We ran DFT (r2SCAN) on cubic Ti₃Te (Pm3̄n) and found that its formation energy is -0.4 eV atom⁻¹.

When orthorhombic HfCoGe (Pnma) is calculated with vdW-DF-C09 (remark: doubtful: it includes the strain energy of another functional's geometry), the formation energy is -0.7 eV atom⁻¹.

We ran DFT (r2SCAN) on rhombohedral BaCa₃Pt₆Cu₂ (R3m) and found that its formation energy is -0.8 eV atom⁻¹.

When cubic Nb₄Mn₄Ru₄Al₃Ga (P4̄3m) is calculated with MACE-MPA-0 (machine-learned potential), the formation energy is -0.4 eV atom⁻¹.

We ran hybrid DFT (HSE06) on tetragonal Ni₁₂Sn₃Bi (P4/mmm) and found that its formation energy is -0.1 eV atom⁻¹.

We ran TPSS on orthorhombic CdHgSSe (Pmn2₁) (remark: doubtful: it includes the strain energy of another functional's geometry) and found that its formation energy is -0.4 eV atom⁻¹.

We ran PET-MAD-S 1.6+D3(BJ) (machine-learned potential) on Y2In2SeS5 (Cm) and found that its formation energy is -1.6 eV atom⁻¹.

When tetragonal Sc₅PtAu₄ (P4/mmm) is calculated with MACE-MPA-0 (machine-learned potential), the formation energy is -0.9 eV atom⁻¹.

When La2CuSn6 (Amm2) is calculated with SevenNet-l3i5 (machine-learned potential), the formation energy is -0.5 eV atom⁻¹.

We ran vdW-DF-cx on orthorhombic BaZrO₃ (Imma) and found that its formation energy is -3.6 eV atom⁻¹. When BaZrO3 (Pm-3m) is measured, the formation enthalpy is -1780 kJ/mol (298 K, Barin's thermochemical tables).

We ran DFT (PBEsol) on orthorhombic TaW₃Mo₄ (Immm) and found that its formation energy is -0.1 eV atom⁻¹.

We ran rev-vdW-DF2 on monoclinic MoReS₄ (Pc) and found that its formation energy is -0.7 eV atom⁻¹.

We ran SevenNet-0 (machine-learned potential) on CaGaBSnO6 (R3) and found that its formation energy is -2.2 eV atom⁻¹.

When tetragonal Ni₄Cu₅ (I4/mmm) is calculated with PET-OMat-S (machine-learned potential), the formation energy is 0.0 eV atom⁻¹.

We ran DFT (PBEsol) on FeSi-type PdAl and found that its formation energy is -0.9 eV atom⁻¹. In the lab, PdAl (phase not stated) shows a formation enthalpy of -180 kJ/mol.

We ran hybrid DFT (HSE06) on monoclinic Hf₂Zr₄Pt₃AuNi₂Al₆ (Cm) and found that its formation energy is -0.9 eV atom⁻¹.

We ran hybrid DFT (HSE06) on orthorhombic HfTi₃N (Amm2) (remark: doubtful: it includes the strain energy of another functional's geometry) and found that its formation energy is -0.8 eV atom⁻¹.

We ran DFT (PBEsol) on monoclinic Nb₃Mo₂CrC₅N (Cm) (remark: not the ground state) and found that its formation energy is -0.2 eV atom⁻¹.

When NbSn2S6 (C2/m) is calculated with HSE06+D3(BJ), the formation energy is -0.7 eV atom⁻¹.

When rhombohedral La₂ZnPtO₆ (R3̄) is calculated with DFT (PBEsol), the formation energy is -2.3 eV atom⁻¹.

We ran PET-OMat-S (machine-learned potential) on monoclinic Sr₃In₂As₄ (C2/m) and found that its formation energy is -0.8 eV atom⁻¹.

We ran DFT (PBEsol) on tetragonal Hf₃Au₅ (P4/mmm) and found that its formation energy is -0.6 eV atom⁻¹.

We ran PET-OMAD-S (machine-learned potential) on tetragonal InGa₂Al₂P₅ (I4̄m2) and found that its formation energy is -0.4 eV atom⁻¹.

We ran SevenNet-l3i5 (machine-learned potential) on tetragonal BaBiS₂F (P4/nmm) and found that its formation energy is -1.8 eV atom⁻¹.

We ran DFT (PBEsol) on Ga2SeTe2 (Cc) and found that its formation energy is -0.4 eV atom⁻¹.

When tetragonal Sc₂ZrIn (I4/mmm) is calculated with DFT (PBEsol), the formation energy is -0.3 eV atom⁻¹.

When MnCoPtGa (F-43m) is calculated with DFT (PBEsol), the formation energy is -0.3 eV atom⁻¹.

When orthorhombic La₂Ni₃Pd₄ (Fmmm) is calculated with MS-PBEl (remark: doubtful: it includes the strain energy of another functional's geometry), the formation energy is -0.5 eV atom⁻¹.

When orthorhombic ordered Ta₀.₅Nb₀.₅Mo (Cmm2) is calculated with hybrid DFT (HSE06) (remark: doubtful: it includes the strain energy of another functional's geometry), the formation energy is -0.1 eV atom⁻¹.

We ran DFT-LDA on Ti7PtAg4 (C2/m) (remark: doubtful: it includes the strain energy of another functional's geometry) and found that its formation energy is -0.1 eV atom⁻¹.

We ran hybrid DFT (HSE06) on rhombohedral Ag₄In (R3̄m) (remark: doubtful: it includes the strain energy of another functional's geometry) and found that its formation energy is 0.0 eV atom⁻¹.

We ran BEEF-vdW on cubic Nb₃Al₂C (P4₁32) and found that its formation energy is -0.5 eV atom⁻¹.